Computed values

## Al4NP3 (Amm2, #38)
GFN1-xTB (tight binding) results
wavenumber of the lowest-lying optical phonon at the Brillouin zone centre (negative if imaginary): 86.97 cm^-1

## CdHg3Sb4As4 (R3m)
r2SCAN-L results
remark: doubtful: it includes the strain energy of another functional's geometry
formation energy: 0.13 eV atom⁻¹

## ordered Hf0.5Zr0.5Pd (Pmmm, #47)
PET-OMAD-S (machine-learned potential) results
remark: doubtful
wavenumber of the lowest-lying optical phonon at the Brillouin zone centre (negative if imaginary): 92.31 cm^-1

## LaAlWO6 (P312, #149)
mBEEF results
cell volume per atom: 12.8 Å³/atom

## Ti2CuGe (P4/mmm)
r2SCAN results
cell volume per atom: 14.7 Å³/atom

## Zr2NiAs4 (P-4m2, #115)
OFR2 results
cell volume per atom: 17.7 Å³/atom

## V2MoRe (F-43m), on the lattice of V2MoCr
HSE06 results
wavenumber of the lowest-lying optical phonon at the Brillouin zone centre (negative if imaginary): 242.6 cm^-1

## ScTiCu4ZnAl (P4/mmm)
rMS-RPBEl results
cell volume per atom: 14.0 Å³/atom

## Tl3VO4 (Imm2, #44), +0.75% uniaxial strain parallel to [100]
HSE06 results
calculated bandgap energy: 3.37 eV

## ScInAl2N4 (P-4m2), +1.2% biaxial strain in the (100) plane
r2SCAN results
strain energy Es: 3.821 meV per atom
average in-plane stress (σxx + σyy)/2 (tensile > 0): 4.162 GPa

## AgAuPbO2 (C2/c, #15)
MACE-MPA-0 (machine-learned potential) results
cell volume per atom: 18.6 Å³/atom

## Fe2As2O7 (C2/m, #12), cell parameters taken from Fe2P2O7
HSEsol results
largest local magnetic moment (spin contribution): 3.654 Bohr magnetons

## Rb3RhF6 (R-3, #148)
LDA results
cell volume per atom: 17.2 Å³/atom

## HfAs (P4/nmm)
r2SCAN results
remark: doubtful
wavenumber of the lowest-lying optical phonon at the Brillouin zone centre (negative if imaginary): 35.61 cm^-1

## In2Al4P3Sb3 (P3m1, #156)
HSE06 results
me*: 0.13 m0

## NaCuC2 (P4/mmm, #123), (110) plane strained biaxially by -2%
r2SCAN results
cell volume per atom: 16.5 Å³/atom

## ZrTaZn (Imma)
PET-OMAD-S (machine-learned potential) results
Hill shear modulus: 54.66 GPa
Hill-averaged Young's modulus: 143.6 GPa
Hill-averaged Poisson ratio: 0.314
polycrystalline longitudinal elastic wave velocity vl: 4.406 km s⁻¹
transverse acoustic velocity vT in polycrystalline form: 2.296 km s⁻¹
Debye temperature from elastic constants: 291.8 K

## Li2O (Fm-3m), -1% uniaxial strain along [001]
PET-MAD-S 1.6 (machine-learned potential) results
orientation-averaged phonon thermal conductivity at 300 K: 29.19 W/(m·K)
κ_lat ⊥ c at 300 K: 28.78 W/(m·K)
c-axis lattice thermal conductivity at 300 K: 30.00 W/(m·K)
direction-averaged lattice contribution to the thermal conductivity at 300 K with every element isotopically pure: 30.78 W/(m·K)

## CdHg2ZnTe4 (P-4m2, #115), (110) plane strained biaxially by +2%
HSE06 results
unit-cell parameter a: 4.552 angstrom
c lattice constant: 13.20 angstrom
mass per unit volume: 6.622 g/cm3
mean nearest-neighbour distance: 2.794 angstrom
shortest bond length from Zn to its first coordination sphere: 2.709 angstrom
largest Zn–ligand distance in the first coordination shell: 2.709 angstrom

## Cs2TeO4 (I4/mmm)
RPA@r2SCAN results
formation energy: -1.51 eV atom⁻¹

## ordered Ba0.5Sr0.5Ga2 (F-43m, #216)
MACE-MPA-0 (machine-learned potential) results
wavenumber of the lowest-lying optical phonon at the Brillouin zone centre (negative if imaginary): 69.47 cm^-1

## Au2In2PbSb (R3m, #160)
SevenNet-l3i5 (machine-learned potential) results
wavenumber of the lowest-lying optical phonon at the Brillouin zone centre (negative if imaginary): 21.88 cm^-1

## AgAuS2 (C2/m, #12), -1% uniaxial strain parallel to [100]
r2SCAN+D3(BJ) results
largest Ag–ligand distance in the first coordination shell: 2.446 angstrom
mean ε_trans: 0.247 %

## Mg3Zn2STe4 (Cm, #8), cell parameters taken from Cd3Zn2STe4
PBEsol results
remark: without LO-TO splitting
highest-frequency Γ mode without LO–TO splitting: 310 cm^-1

## InGa6AlN8 (P-42m)
r2SCAN results
remark: without LO-TO splitting
highest-frequency Γ mode without LO–TO splitting: 743 cm^-1

## hexagonal diamond Si (P63/mmc), +1.5% biaxial strain in the (10-10) plane
PBEsol results
cell volume per atom: 20.5 Å³/atom
expt.: unstrained Si (Fd-3m): volume 20.02 Å³/atom (298 K, diffraction)

## NaRb2TlF6 (R-3, #148)
vdW-DF3-opt1 results
cell volume per atom: 16.8 Å³/atom

## CaSnO3 (Cmcm, #63), -2% uniaxial strain parallel to [100]
r2SCAN results
wavenumber of the lowest-lying optical phonon at the Brillouin zone centre (negative if imaginary): 91.97 cm^-1
one-third of the trace of the high-frequency dielectric tensor: 3.884
isotropically averaged refractive index n(λ → ∞): 1.971

## Sc2WB6 (P6/mmm)
r2SCAN results
formation energy: -0.81 eV atom⁻¹

## In2SeMoO8 (Cmmm, #65)
MACE-MPA-0 (machine-learned potential) results
bulk modulus: 145 GPa

## Zr3Ti3Ge2As (P-62m, #189), (0001) plane strained biaxially by +1%
r2SCAN results
wavenumber of the lowest-lying optical phonon at the Brillouin zone centre (negative if imaginary): 136.1 cm^-1

## Ca2AlTaO6 (Fm-3m)
PBEsol results
me*: 0.73 m0